Within r²SCAN, BaTiN2 (space group P21/c) is found to have a cell volume per atom of 18 Å³/atom. Within r2SCAN+rVV10, Ba4PtO6 (space group R-3c) is found to have a cell volume per atom of 17 Å³/atom. Experiment gives it a volume of 17.26 Å³/atom (diffraction). Within r²SCAN, Ba2Mg16Ga (space group R3m) is found to have a cell volume per atom of 26 Å³/atom. Within r²SCAN, NbNiP (space group Pnma) is found to have a cell volume per atom of 13 Å³/atom.